3R-LaCuO2 was studied in DFT-HSE06 (remark: without LO-TO splitting), where its maximum zone-center phonon frequency (no LO-TO splitting) equals 643 1/cm. When LaCuO2 (R-3m) is measured, the highest zone-centre phonon is 652 cm⁻¹ (3-layer polytype, powder, Raman).
Within DFT-r2SCAN, rhombohedral La2RuCu3 (R-3m) is found to have a ρλ along the c-axis of 18.40 10⁻¹⁶ Ω m².
tetragonal InGa2P2As (I-4m2) (at 6 GPa) was studied in DFT-HSE06, where its theoretical bandgap energy equals 1.98 eV.
Within SevenNet-l3i5 (machine-learned potential), tetragonal YAgO (P4/nmm) (on the lattice of LaAgO) is found to have a min. optical phonon freq. at Γ (imag. as negative) of -26.27 1/cm.